Crystal; Space group; Case; Functional; Remark; Result; measured
CaMnSe3; I4/m; -; DFT-PBE; not the ground state; "ρ_calc 4.914 g cm⁻³; average distance from each atom to its closest neighbor 2.630 Å; a-axis lattice constant 6.307 Å; cell parameter along the c axis 11.28 Å; ⟨d⟩ from the Se site to its 2 NNs 2.543 Å"; -
CoPS3; C2; -; DFT (LDA); "not the ground state; doubtful"; total magnetic moment per atom 0.0 μB/atom; -
ordered Sn0.25Si0.75O2; Cmmm; -; revTPSS; -; directionally averaged hole effective mass (harmonic mean) 1.354 m0; -
wurtzite InAs; P63mc; +2% biaxial strain in the (0001) plane; r2SCAN+D3(BJ); without LO-TO splitting; highest optical phonon frequency at Γ 207 cm-1; InAs (P63mc): highest zone-centre phonon = 217.2 cm⁻¹ (nanostructure, 78 K, Raman scattering)
Rb2BiPb3; R-3m; -; DFT-r2SCAN; doubtful; DOS within ~0.2 eV of EF 0.495 states/eV per atom; -
Ag2TaNbO6; R3; +0.8% biaxial strain in the (11-20) plane; DFT-PBEsol; -; cell volume per atom 12 Å³ per atom; -
Y3InN4; R-3m; -; SevenNet-l3i5 (machine-learned potential); -; cell volume per atom 14 Å³ per atom; -
IrRhCo2; P3m1; -; vdW-DF-cx; -; total magnetic moment per atom 0.8 μB/atom; -
AgCu7O4; P2/m; -; MACE-MPA-0+D3(BJ) (machine-learned potential); -; E_f -0.4 eV/atom; -
ordered Ca0.75Sr0.25; Pm-3m; -; MACE-MPA-0 (machine-learned potential); -; E_f 0.0 eV/atom; -
ordered Mg2Si0.5Ge0.5; R-3m; -0.8% biaxial strain parallel to (0001); DFT-PBE; without LO-TO splitting; highest optical phonon frequency at Γ 282 cm-1; -
Hf4WC5; R-3m; +0.5% biaxial strain parallel to (0001); DFT-PBEsol; -; lattice strain perpendicular to the (0001) planes -0.309 %; -
TiCo2Cu; P3m1; -; MACE-MPA-0 (machine-learned potential); -; B0 138 GPa; -
BSb; F-43m; -; GW (G0W0 from PBE); -; theoretical VBM–CBM gap 1.2 eV; -
RhCo; R-3m; -3% biaxial strain parallel to (11-20); DFT-PBEsol; -; total magnetic moment per atom 0.8 μB/atom; -
Fe2RuPd; Pmmm; in the unit cell of Fe2CoPd; DFT-PBE; -; "DOS within ~0.2 eV of EF 1.269 states/eV per atom; ⟨vF⟩ 2.400 10⁵ m/s; spin polarisation near the Fermi level -22.95 %; largest single-site spin moment (m_max) 2.403 Bohr magnetons"; -
Ge2PBr; -; sheet, +1% biaxial strain in its plane; DFT-r2SCAN; -; electron effective mass 0.19 m0; -
Ti2N2O; Cmc21; -; MACE-MPA-0 (machine-learned potential); -; B0 70 GPa; -
ScPb2TaO6; Pmm2; -1% strain applied along the [100] axis; DFT-PBE; -; "strain energy per atom 0.796 meV atom⁻¹; σ_uniaxial (tensile > 0) -1.787 GPa"; -
3C-SiC; F-43m; +1% biaxial strain in the (001) plane; DFT-PBE; -; "strain energy per atom 2.776 meV atom⁻¹; mean in-plane stress (negative in compression) 4.198 GPa"; -
GaP; R-3m; -; DFT-PBEsol; -; energy difference ΔE with respect to the wurtzite phase 119.8 meV atom⁻¹; -
V2O2Se; I41md; at 1.5 gigapascals; DFT-PBEsol; -; relative volume change -3.200 %; -
Ca2RuNbO6; P4/mmm; on the lattice of Sr2RuNbO6; DFT-PBE; -; "DOS within ~0.2 eV of EF 0.251 states/eV per atom; spin polarisation near the Fermi level -52.47 %; largest single-site spin moment (m_max) 0.869 Bohr magnetons"; -
VMo3Te2S6; Pm; +0.8% strain applied along the [100] axis; DFT (LDA); -; "DOS within ~0.4 eV of EF 0.386 states/eV per atom; strain energy per atom 0.770 meV atom⁻¹; σ_uniaxial (tensile > 0) 1.315 GPa"; -
Ni3Pd3In2; R3m; at 3 gigapascals; PET-OMAD-S (machine-learned potential); -; cell volume per atom 14 Å³ per atom; -
La2TiMnS6; Fm-3m; -; DFT-PBEsol; -; "DOS within ~0.2 eV of EF 0.422 states/eV per atom; spin polarisation near the Fermi level -17.50 %; largest single-site spin moment (m_max) 2.734 Bohr magnetons"; -
Nb2AsP; Cc; +0.8% biaxial strain in the (001) plane; DFT-r2SCAN; -; "a-axis lattice constant 9.686 Å; b 9.686 Å; cell parameter along the c axis 6.238 Å; ρ_calc 7.183 g cm⁻³; average distance from each atom to its closest neighbor 2.565 Å; minimum distance from Nb to its nearest neighbors 2.545 Å"; -
Zr2Nb3C2N3; I4mm; -1.5% biaxial strain parallel to (100); RPBE; -; DOS within ~0.2 eV of EF 0.384 states/eV per atom; -
InGaO3; R32; +2.4% biaxial strain in the (0001) plane; RPBE; -; electron effective mass 0.12 m0; -
ordered AlAs0.2Sb0.8; P4/mmm; -; DFT (LDA); -; E_f 0.2 eV/atom; -
B3P2As; I-4m2; -0.5% strain applied along the [100] axis; r2SCAN+D3(BJ); -; "directionally averaged hole effective mass (harmonic mean) 0.248 m0; strain energy per atom 0.441 meV atom⁻¹; σ_uniaxial (tensile > 0) -1.931 GPa"; -
TaW2MoC4; Amm2; -; PET-OMat-S (machine-learned potential); -; B0 343 GPa; -